Experiment gives Mg3Ir (P63/mmc) a volume of 18.43 Å³/atom (diffraction). With DFT (PBEsol), we obtain for Mg<sub>3</sub>Ir (space group P6<sub>3</sub>/mmc) an average volume per atom of 18.3 Å3/atom.
In the lab, AlTaO4 (C2/m) shows a volume of 11.73 Å³/atom (diffraction). With DFT (PBE), we obtain for AlTaO<sub>4</sub> (space group Cmmm) an average volume per atom of 10.6 Å3/atom.
With DFT (PBEsol), we obtain for CoTi (space group Pm-3m) a density of states within about 0.2 eV of the Fermi energy of 1.066 states/eV per atom, a mean Fermi velocity ⟨v<sub>F</sub>⟩ of 3.224 10⁵ m/s and a maximum spin magnetic moment on a single atom of 0.750 μ_B.
Calculations on Ga<sub>2</sub>AlN<sub>3</sub> (space group P3m1) (+3% uniaxial strain along [11-20]) with DFT-LDA yield an electron effective mass m* of 0.21 m₀.
Calculations on AlB2-type CaSi<sub>2</sub> (space group P6/mmm) with DFT (PBEsol) (remark: doubtful: the cell is unstable against strain in DFT) yield a C<sub>11</sub> of 84.39 GPa, a C<sub>12</sub> of 98.30 GPa, a C<sub>13</sub> of 30.46 GPa, a C<sub>33</sub> of 81.22 GPa and a C<sub>44</sub> of 45.29 GPa.
Calculations on ordered InTe<sub>0.5</sub>Se<sub>0.25</sub>S<sub>0.25</sub> (space group P3m1) (+0.75% biaxial strain in the (0001) plane) with HSE06@PBE yield a theoretical minimum vertical band gap of 0.566 eV.
Experiment gives unstrained BP (F-43m) a volume of 11.77 Å³/atom (diffraction). Calculations on wurtzite BP (space group P6<sub>3</sub>mc) (+1% biaxial strain in the (0001) plane) with PET-OMat-S+D3(BJ) (machine-learned potential) yield an average volume per atom of 11.7 Å3/atom.
Calculations on HfSi<sub>3</sub>O<sub>8</sub> (space group Cmmm) with rSCAN yield an average volume per atom of 8.9 Å3/atom.
With DFT (PBE), we obtain for SrPbHfTiO<sub>6</sub> (space group Pmmm) a D<sub>calc</sub> of 7.710 g/cc, an average distance from each atom to its closest neighbor of 2.162 angstrom, a unit-cell parameter a of 4.075 angstrom, a lattice parameter b of 5.697 angstrom, a c lattice constant of 5.726 angstrom and a mean distance between the lead site and the 12 closest atoms of 2.877 angstrom.
Calculations on Co2AgCu (space group R3m) with SevenNet-0 (machine-learned potential) yield a C<sub>44</sub> of 22.23 GPa, a ν<sub>VRH</sub> of 0.369, a longitudinal sound velocity v<sub>l</sub> (polycrystalline) of 4.229 km s⁻¹, a polycrystalline shear wave velocity of 1.929 km s⁻¹ and a θ<sub>D</sub> from the mean sound velocity of 275.6 K.
Calculations on ordered MnTe<sub>0.5</sub>Se<sub>0.5</sub> (space group P3m1) (spins ferromagnetic) with DFT (PBEsol) (remark: doubtful) yield a density of states within about 0.4 eV of the Fermi energy of 0.477 states/eV per atom and a DOS spin polarization near E<sub>F</sub> of -36.48 %.
With DFT (PBEsol), we obtain for ordered Ga<sub>0.5</sub>In<sub>1.5</sub>O<sub>3</sub> (space group Cm) (remark: doubtful: it includes the strain energy of another functional's geometry) a ΔH<sub>f</sub> of -1.59 eV per atom.